Computed values

Within r2SCAN, Sc2SeP [R-3m] is found to have a density of 4.232 g/cm^3, a mean NN distance of 2.655 Å, a cell length a of 3.789 Å, a lattice constant c of 18.92 Å and an average distance from the P site to its 6 nearest neighbors of 2.611 Å.
Within HSE06, Y2Co2SiGe [Imma] is found to have a density of states N(E) averaged over approximately E_F ± 0.4 eV of 0.308 states/eV per atom, a Hill-averaged shear modulus G_H of 67.84 GPa, an E_Hill of 164.7 GPa, a largest normal-mode wavenumber at the simulation cell's Brillouin-zone center of 371.0 cm-1, a ν_H of 0.214 and a v_L (polycrystal) of 5.487 km s⁻¹.
Within MACE-MPA-0 (machine-learned potential), intermetallic Ru3Cu2Al5 [P2/m] is found to have a compression modulus of 168 GPa.
gallium aluminum phosphide (GaAlP2) [P-4m2] (at 3 GPa) was studied in TM, where its volume per atom equals 19.6 A^3/atom.
Within r2SCAN, La2Cr2O3Se2 [I4/mmm] (remark: not the ground state; without LO-TO splitting) is found to have a highest-frequency Γ mode without LO–TO splitting of 445 cm-1.
intermetallic NbIr [P2_1/m] was studied in PBEsol, where its volume per atom equals 15.7 A^3/atom. When NbIr (P4/mmm) is measured, the volume is 15.65 Å³/atom (diffraction).
magnesium cadmium mercury selenide (MgCd2HgSe4) [I-42m] (+2.4% biaxial strain in the (001) plane, other dimensions held) was studied in r2SCAN, where its elastic strain energy equals 10.30 meV per atom and its average in-plane normal stress (+ tensile, − compressive) equals 2.302 GPa.
Sr2Mn2OTe2F2 [I4/mmm] (-0.5% uniaxial strain along [110]) was studied in r2SCAN+rVV10, where its calculated minimum vertical band gap equals 1.415 eV.
Within PET-OMat-S (machine-learned potential), Sr4TeSI2 [P2/m] (remark: without LO-TO splitting) is found to have a highest-frequency Γ mode without LO–TO splitting of 207 cm-1.
BiSbTe2S [P2/m] was studied in MS1 (remark: doubtful: it includes the strain energy of another functional's geometry), where its E_form equals -0.18 eV atom⁻¹.
Within HSE06, intermetallic MoNi2Al [P4/mmm] is found to have a Debye temperature from elastic constants of 503.2 K.
Within HSE06, chromium tantalum arsenide (CrTaAs2) [P-3m1] is found to have a volume per atom of 17.4 A^3/atom.
intermetallic VWIrPt [Pmmm] was studied in HSE12, where its lowest optical-branch frequency at the BZ center (negative for an imaginary mode) equals 93.73 cm-1.
Within r2SCAN, intermetallic EuCu2Sn2 [C2/m] is found to have a lowest optical-branch frequency at the BZ center (negative for an imaginary mode) of 84.01 cm-1.
Within HSEsol, W3SnSe4Te4 [Pmm2] is found to have a density of states N(E) averaged over approximately E_F ± 0.4 eV of 0.192 states/eV per atom.
Within LAK, TiMoGeC3 [P3m1] (on the lattice of TiMoSiC3) is found to have a density of states N(E) averaged over approximately E_F ± 0.4 eV of 0.152 states/eV per atom.
Ag3SO4F [P-43m] (-3% uniaxial strain along [110]) was studied in r2SCAN, where its volume per atom equals 13.8 A^3/atom.
Within PBEsol, intermetallic NbCrCo [Imma] (remark: without LO-TO splitting) is found to have a highest-frequency Γ mode without LO–TO splitting of 336 cm-1.
Within r2SCAN+rVV10, MnCu4In [F-43m] (+2% uniaxial strain along [110]) is found to have a total magnetic moment per atom of 0.70 μB per atom.
Zn5S4Te [R3m] was studied in r2SCAN (remark: doubtful), where its mean κ_lat (T = 300 K) equals 10.27 W m-1 K-1, its κ_L,c(300 K) equals 6.840 W m-1 K-1 and its isotopically pure lattice thermal conductivity κ_pure at 300 K, averaged over x, y and z equals 10.69 W m-1 K-1.
KIO3 [Pmn2_1] was studied in PET-OMat-S (machine-learned potential), where its volume per atom equals 18.9 A^3/atom. In the lab, KIO3 (P1) shows a volume of 17.78 Å³/atom (diffraction).
Within rVV10, HfSSe [P-3m1] is found to have a lowest optical-branch frequency at the BZ center (negative for an imaginary mode) of 21.80 cm-1.
intermetallic AgCuGa4 [P4/mmm] was studied in HSE12s, where its density of states N(E) averaged over approximately E_F ± 0.4 eV equals 0.259 states/eV per atom.
indium tantalum niobium oxide (In2TaNbO8) [P2] was studied in r2SCAN+D3(BJ), where its calculated minimum vertical band gap equals 4.120 eV.
Within MS-B86bl, LaRu2SiAs [I4mm] (+1% biaxial strain in the (001) plane) is found to have a volume per atom of 18.2 A^3/atom.
half-Heusler ScPtSb [F-43m] was studied in optB88-vdW, where its conduction-band effective mass equals 0.13 m_0.
indium gallium aluminum phosphide (In3GaAl2P6) [P3m1] was studied in HSE06, where its calculated minimum vertical band gap equals 1.722 eV.
intermetallic NbRh2Al3 [P4/mmm] was studied in r2SCAN, where its volume per atom equals 14.3 A^3/atom.
Within PBEsol, zinc thallium selenide (ZnTl2Se4) [I-4] is found to have a Hill-averaged shear modulus G_H of 16.18 GPa, an E_Hill of 41.26 GPa, a single-crystal elastic constant C11 of 43.78 GPa, a single-crystal elastic constant C12 of 27.04 GPa and a single-crystal elastic constant C13 of 22.69 GPa.
Within PBEsol+D3(BJ), lanthanum gold telluride (LaAuTe) [P4/nmm] is found to have a calculated energy gap of 0.00 eV.
VZn3 [Pm-3m] was studied in LDA, where its density of states N(E) averaged over approximately E_F ± 0.2 eV equals 0.451 states/eV per atom and its average Fermi velocity equals 3.856 10⁵ m/s.
Within r2SCAN, cobalt manganese nickel boride (Co2MnNiB2) [Fmm2] (+1.5% shear strain between [001] and [100]) is found to have a density of states N(E) averaged over approximately E_F ± 0.2 eV of 0.293 states/eV per atom, a spin polarisation in the vicinity of the Fermi level of -26.25 %, a largest single-site spin moment (m_max) of 3.178 Bohr magnetons, an elastic strain energy of 0.869 meV per atom and a τ_shear of 2.056 GPa.